Fe5CoGe6 (space group P2/m, No. 10) by BEEF-vdW => DOS near EF (about ±0.4 eV) 0.769 states/eV per atom, near-EF spin polarization -39.79 %
K2BC3N3 (0 1 0) (space group Fdd2, No. 43), 10.0 Å thin film by GGA-PBEsol => theoretical smallest direct gap 2.323 eV
lutetium orthoniobate (space group C2/m, No. 12) by HSE => formation energy from the elements -3.21 eV atom⁻¹
2H-indium monoarsenide, sodium substituting for indium, 1 of 18 replaced by HSE12 => theoretical max. energy gap near EF 0.270 eV, maximum local spin moment 0.190 Bohr magnetons; vs measured: InAs (wurtzite, P63mc): band gap 0.44 eV (nanostructure, 300 K, polarized photocurrent spectroscopy)
TaIrSi (space group Pnma, No. 62) by HSE => theoretical electronic band gap 0.00 eV
Sr2Ca3LaTe6 (space group C2/m), neutral La-on-Sr antisite, 36-atom cell, from the pure elements by HSE (remark: doubtful: it includes the strain energy of another functional's geometry) => defect formation enthalpy ΔHf 0.51 eV
TeSe2 (space group C2/m), sheet, 4 layers by HSE06+D3 => electron affinity (EA) 3.90 eV
Ti2GaN (space group R3m), (11-20) surface, 4.4 Å film by GGA-PBEsol => DOS near EF (about ±0.2 eV) 0.624 states/eV per atom
NaGeP (11-20) (space group P6_3mc, No. 186), 10.9 Å thin film by r2SCAN+rVV10 => ionization energy 3.70 eV
Hg2Zn3Te5 (space group Cm) by GGA-PBEsol => bulk modulus 46 GPa
BaCu2Si (space group R-3m, No. 166), neutral silicon vacancy, relative to the pure elements, supercell of 32 atoms by r2SCAN+SOC (remark: doubtful: it includes the strain energy of another functional's geometry) => defect formation enthalpy ΔHf 2.66 eV
MgCd3SeTe3 (space group Amm2, No. 38) by GGA-PBEsol => theoretical max. energy gap near EF 0.650 eV, theoretical HOMO-LUMO energy gap ΔEHL 0.650 eV
HfW3N2 (space group P4mm), Bi substituting for W (site 3 of 3), 4.17% Bi by r²SCAN => lattice parameter along the a axis 3.137 Å, lattice parameter c 7.827 Å, volumetric strain based on volume per atom 2.121 %
SrInN, (100) film, ~10 Å thick, indexed on the ordered crystal's axes by rev-vdW-DF2 => DOS near EF (about ±0.2 eV) 0.262 states/eV per atom
HfPd4Al3 (11-20) (space group R-3m, No. 166), 11.0 Å thin film by vdW-DF2 => DOS near EF (about ±0.2 eV) 0.486 states/eV per atom
AuIn2 (space group Fm-3m, No. 225), ruthenium substituting for indium, with 25% ruthenium by optB88-vdW => DOS near EF (about ±0.4 eV) 0.749 states/eV per atom
AuCuSn (space group P4/nmm, No. 129) by r²SCAN => refractive index at a wavelength of 589 nm 2.056, extinction coefficient at 589 nm 5.105, extinction coefficient at 193 nm 1.779
VNi12Ga3 (space group P4/mmm, No. 123) by GGA-PBEsol => second-order elastic constant C13 178.6 GPa, second-order elastic constant C33 287.7 GPa, second-order elastic constant C44 135.8 GPa, maximum local spin moment 0.239 Bohr magnetons, Hill-averaged Poisson ratio 0.307
IrCo9 (space group P-6m2, No. 187) by SevenNet-0 (machine-learned potential) => bulk modulus 197 GPa
Hf4InTe8 (space group R-3m, No. 166), neutral hafnium vacancy (site 1 of 2), calculated in a cell of 26 atoms by r²SCAN => mean radial shift ⟨Δr⟩ of the defect's first neighbours (negative if inward) -0.129 Å, maximum host-atom displacement Δr_max 0.826 Å
RbSbS2 (space group P-1, No. 2) by r2SCAN+rVV10 => formation energy from the elements -0.91 eV atom⁻¹
MgCr5Se8 (space group I-4m2, No. 119), chlorine substituting for selenium (next to 4 Cr), 1 of 16 replaced by r²SCAN => energy of substitution -0.52 eV
RbPt2S3 (space group R-3m, No. 166), cobalt substituting for platinum (6-fold site), 1 of 8 replaced by MS1 (remark: doubtful: it includes the strain energy of another functional's geometry) => energy of substitution 0.47 eV
Nb5Ir4Pd (1 1 0) (space group P4/mmm, No. 123), 8.0 Å thin film by r²SCAN => specific surface energy 2.67 J/m²